Simulation summary

When CaAg3Ge (calcium silver germanide) [P4mm] (on the lattice of CaPd3Ge) is calculated with HSE06, the computed E_gap is 0.00 eV. We ran DSH on HfSi5C6 [R3] (-3% biaxial strain in the (0001) plane) and found that its computed E_gap is 2.49 eV. We ran HSE06 on zincblende magnesium sulfide and found that its computed E_gap is 4.52 eV. When BaPbBO3Br [P3] is calculated with LDA, the computed E_gap is 3.86 eV. When AuIrSe2 (gold iridium selenide) [R-3m] is calculated with LC-ωPBE, the computed E_gap is 6.13 eV. When HgZn3STe3 [R3m] is calculated with HSE06, the computed E_gap is 0.55 eV. We ran r2SCAN+SOC on the Hf-Ga-Al compound HfGa2Al [I4/mmm] and found that its computed E_gap is 0.00 eV. When Mg2YN (magnesium yttrium nitride) [R-3m] is calculated with HSE12+SOC, the computed E_gap is 0.00 eV. We ran HSE06 on the Pt-Cu compound PtCu5 [P4/mmm] and found that its computed E_gap is 0.00 eV. When Mg3ZnO4 (magnesium zinc oxide) [Cmmm] (at 8 GPa) is calculated with MS-B86bl, the computed E_gap is 3.85 eV. We ran HSE06 on YLu3Sb2Se2 [Cm] (on the lattice of YLu3Sb2Te2) and found that its computed E_gap is 0.00 eV. Measurements on unstrained BiSBr (Pnma) find a band gap of 1.95 eV (experimental value quoted from Springer Materials). We ran DD-r2SCANH on BiSBr (bismuth sulfobromide) [P2_1/m] (+1.6% biaxial strain in the (100) plane, other dimensions held) and found that its computed E_gap is 2.60 eV. When CdHg5Te6 (cadmium mercury telluride) [P3m1] is calculated with HSE12, the computed E_gap is 0.32 eV. We ran HISS on the Ag-Y-Zn compound AgYZn4 [P6/mmm] and found that its computed E_gap is 0.00 eV. We ran AM05 on Ca4SbTe2Cl [I4/mmm] and found that its computed E_gap is 1.12 eV. When Ca2OsO6 (calcium osmium oxide) [P-3] is calculated with r2SCAN+D3(BJ), the computed E_gap is 1.25 eV. When GaAlBP3 [P3m1] (+0.75% biaxial strain in the (0001) plane) is calculated with GW (G₀W₀@HSE06), the computed E_gap is 2.02 eV. We ran r2SCAN on AlTe (aluminum monotelluride) [Fm-3m] (-0.75% uniaxial strain along [001]) and found that its computed E_gap is 0.00 eV. When Na2YSbTe4 [P2/m] is calculated with evGW0@r2SCAN, the computed E_gap is 1.62 eV. We ran PBEsol+DMFT on the Mn-Fe-Pt compound MnFe2Pt [I4/mmm] (on the lattice of MnFe2Ni) and found that its computed E_gap is 0.00 eV. When Ga4AlP5 (gallium aluminum phosphide) [I-4] is calculated with M06-2X, the computed E_gap is 4.34 eV. When the Y-Zr-Al compound YZr2Al [P4/mmm] (on the lattice of ScZr2Al) is calculated with optPBE-vdW, the computed E_gap is 0.00 eV. When NaCa2CsCl6 (sodium calcium cesium chloride) [R3] is calculated with HSE06, the computed E_gap is 6.56 eV. We ran optB86b-vdW on thortveitite-type indium disilicate (+2% uniaxial strain along [001], other dimensions held) and found that its computed E_gap is 2.70 eV.